A two-dimensional (2D) nanosheet of Al4TeSSe2 was studied in PBE+D3(BJ) (remark: doubtful), where its E_vac − E_VBM equals 5.30 eV.
Within GGA-PBE, half-Heusler SnPtTi [#216] (remark: without LO-TO splitting) is found to have a maximum zone-center phonon frequency (no LO-TO splitting) of 206 cm⁻¹.
Within GGA-PBEsol, TiZrSrBaO6 [#216] is found to have an electron band mass of 0.57 m₀.
Within rev-vdW-DF2, NiBrI [#160] (under biaxial strain of +2% in the (0001) plane) is found to have a cell parameter a of 3.873 Å, a length of lattice vector c of 18.11 Å, a density of 5.622 g/cm^3, an average distance from each atom to its closest neighbor of 2.642 Å, a min. Ni–1NN distance of 2.617 Å and a longest Ni bond length in the first coordination shell of 2.690 Å.
Si2CN4 [Aea2] (-2.4% biaxial strain in the (001) plane) was studied in WC, where its calculated band gap equals 4.29 eV.
TaInPb2O6 [#123] was studied in LDA (remark: doubtful), where its directionally averaged hole effective mass (harmonic mean) equals 0.649 m₀.
Zr2CN [#166] was studied in MS2, where its calculated band gap equals 0.00 eV.
Within GGA-PBE, a two-dimensional (2D) nanosheet of BiTeI (ε_biax = +1.5% in plane) (remark: doubtful) is found to have an electron affinity of 4.34 eV.
Within rSCAN, AuMn [#12] (under biaxial strain of -1.5% in the (100) plane) is found to have a N(E) within ~0.4 eV of E_F of 0.497 states/eV per atom and a largest on-site spin moment of 3.958 Bohr magnetons. Experimentally, unstrained AuMn (body-centred tetragonal, c/a < 1, P4/mmm) has an ordered moment of 4.2 μB (for Mn).
MoWNbSi6 [#42] (under biaxial strain of -2.4% in the (001) plane) was studied in r²SCAN, where its cell parameter a equals 4.459 Å, its b equals 7.736 Å, its length of lattice vector c equals 13.80 Å, its density equals 7.551 g/cm^3, its average distance from each atom to its closest neighbor equals 2.574 Å and its min. Nb–1NN distance equals 2.574 Å.
Within PET-OMAD-S (machine-learned potential), NaCsCl2 [#166] is found to have a minimum optical phonon frequency ω_min at the Γ point (imaginary modes negative) of 74.53 cm⁻¹.
Within r2SCAN+rVV10, NaMgAs [P4/nmm] (-2.25% biaxial strain in the (001) plane) is found to have an atomic volume of 21.8 Å³/atom. When unstrained NaMgAs (P4/nmm) is measured, the volume is 23.26 Å³/atom (diffraction).
SiGe [P-6m2] was studied in LDA, where its atomic volume equals 20.6 Å³/atom.
Cr2Ti2SrO9 [#59] was studied in PBE+U, where its cell parameter a equals 3.893 Å, its b equals 14.32 Å and its length of lattice vector c equals 6.268 Å.
Within TPSS, GaInSc2O6 [#187] is found to have a calculated band gap of 2.41 eV.
GeSiO4 [#65] was studied in GW (G0W0@PBE), where its calculated band gap equals 5.54 eV.
Within GGA-PBE, Au4Mn [#87] is found to have a calculated band gap of 0.00 eV.
TiH2Br2 [#65] was studied in LDA (remark: doubtful: the gap is so narrow that the bands may be crossed or inverted), where its calculated E_g^dir equals 0.378 eV.
Within rSCAN, fcc Ir is found to have a N(E) within ~0.2 eV of E_F of 0.888 states/eV per atom and an average electron speed at the Fermi level of 8.123 10⁵ m/s.
Within AM05, GaBN2 [#115] (remark: without LO-TO splitting) is found to have a maximum zone-center phonon frequency (no LO-TO splitting) of 947 cm⁻¹.
Within GGA-PBE, Pb4Co4Hf3 [#71] is found to have an atomic volume of 18.9 Å³/atom.
Within SevenNet-0 (machine-learned potential), AlIn2Cu3O6 [#12] (remark: without LO-TO splitting) is found to have a maximum zone-center phonon frequency (no LO-TO splitting) of 665 cm⁻¹.
BiAuH4 [#65] (at a pressure of 6 GPa) was studied in PBE+D3(BJ), where its N(E) within ~0.2 eV of E_F equals 0.207 states/eV per atom.
LiSnBi [F-43m] was studied in PET-OMat-S (machine-learned potential), where its E_f equals -0.10 eV atom⁻¹.